Computed values

Task: estimate the mBEEF result for the (1 1 0) Al2SiTe surface (space group #122) (t_film = 18.9 Å).
Answer: E_vac − E_CBM 4.41 eV

Task: estimate the DFT (PBEsol) result for the (110) surface of Sr2Si (space group Pnma) (8.6 Å film).
Answer: E_vac − E_CBM 2.50 eV

Task: estimate the HSEsol result for a (0 0 1)-oriented surface of cesium aluminum selenide (CsAlSe2) (space group #15) (t_film = 16.6 Å).
Answer: E_vac − E_CBM 2.30 eV

Task: estimate the HISS result for the (10-10) Pb2Sn2S3Se surface (space group #166) (t_film = 3.6 Å).
Answer: E_vac − E_CBM 3.95 eV

Q: What does PBEsol+D3 give for the (0 1 0) Cd2HgSeTe2 surface (space group #36) (t_film = 11.7 Å)?
A: The E_vac − E_CBM is 4.31 eV.

Q: What does DFT (PBEsol) give for the (1 0 0) Pb3Sn2SeTe4 surface (space group #139) (t_film = 8.9 Å)?
A: The E_vac − E_CBM is 4.12 eV.

Task: estimate the DFT (PBEsol) result for the (100) surface of In3Ga2P5 (space group Imm2) (8.0 Å film).
Answer: E_vac − E_CBM 4.13 eV

Task: estimate the HISS result for the (1 1 0) thortveitite-type cobalt pyroarsenate surface (t_film = 9.9 Å) (remark: doubtful: the cells may differ in a second way, such as a distortion that only some of them made, so their differences needn't come from the stated change).
Answer: E_vac − E_CBM 3.81 eV

Q: What does DFT (PBEsol) give for the (1 0 0) Ga5P4Sb surface (space group #82) (t_film = 13.2 Å)?
A: The E_vac − E_CBM is 3.74 eV.

Task: estimate the DFT (PBEsol) result for a (0 0 1)-oriented surface of lithium gadolinium oxide (LiGdO2) (space group #62) (t_film = 7.9 Å).
Answer: E_vac − E_CBM 2.38 eV

Q: What does DFT (r2SCAN) give for the (11-20) surface of In4PAsSb2 (space group P3m1) (6.6 Å film)?
A: The E_vac − E_CBM is 4.16 eV.

Q: What does DFT (r2SCAN) give for a neutral Hf-site vacancy (V_{Hf}) (site 1 of 2) in a sheet of hafnium platinum sulfide (Hf3PtS8) (periodic cell with 36 atoms)?
A: The E_vac − E_CBM is 4.95 eV.

Task: estimate the BLYP result for the (11-20) Ca3STe2 surface (space group #164) (t_film = 8.6 Å).
Answer: E_vac − E_CBM 2.39 eV

Q: What does DFT (r2SCAN) give for a (0 1 0)-oriented surface of barium nickel germanide (BaNiGe) (space group #62) (t_film = 4.2 Å)?
A: The E_vac − E_CBM is 2.24 eV.

Task: estimate the HISS result for a (1 1 0)-oriented surface of iron hafnium fluoride (Fe2HfF8) (space group #121) (t_film = 3.5 Å) (remark: doubtful: the run may have ended in a false, metastable or unconverged electronic or spin state).
Answer: E_vac − E_CBM 4.21 eV

Q: What does rVV10 give for a sheet of Pb3CdSSe3 (space group Imm2) (1 layer) (remark: doubtful)?
A: The E_vac − E_CBM is 3.78 eV.

Task: estimate the DFT (r2SCAN) result for the (1 1 0) RbK2H2F surface (space group #139) (t_film = 5.6 Å).
Answer: E_vac − E_CBM 0.34 eV

Q: What does DFT (PBEsol) give for a (10-11)-oriented surface of strontium manganese fluoride (SrMn2F6) (space group #162) (t_film = 3.5 Å)?
A: The E_vac − E_CBM is 2.42 eV.

Q: What does r2SCAN+SOC give for a (11-20)-oriented surface of iridium trifluoride (IrF3) (space group #167) (t_film = 12.4 Å)?
A: The E_vac − E_CBM is 6.09 eV.

Task: estimate the DFT (PBEsol) result for a film, in (001) orientation, of zirconia (ZrO2) (thickness ~8 Å, S replacing the outermost O atoms).
Answer: E_vac − E_CBM 5.22 eV

Q: What does HSE06+D3 give for a two-dimensional crystal of InGaS2Se (space group #36) (2L)?
A: The E_vac − E_CBM is 4.31 eV.

Task: estimate the DFT (PBEsol) result for a (0 1 0)-oriented surface of barium scandium gold selenide (BaScAuSe3) (space group #11) (t_film = 6.1 Å).
Answer: E_vac − E_CBM 3.60 eV

Q: What does DFT (LDA) give for a (0 1 0)-oriented surface of magnesium zinc oxide (MgZn4O5) (space group #71) (t_film = 8.5 Å)?
A: The E_vac − E_CBM is 4.05 eV.
Experiment gives Zn0.8Mg0.2O (P63mc) an electron affinity of 3.7 eV (film, UPS and UV-vis Tauc gap).

Task: estimate the TM result for the (1 0 0) Cd5S2Se3 surface (space group #5) (t_film = 18.9 Å).
Answer: E_vac − E_CBM 4.96 eV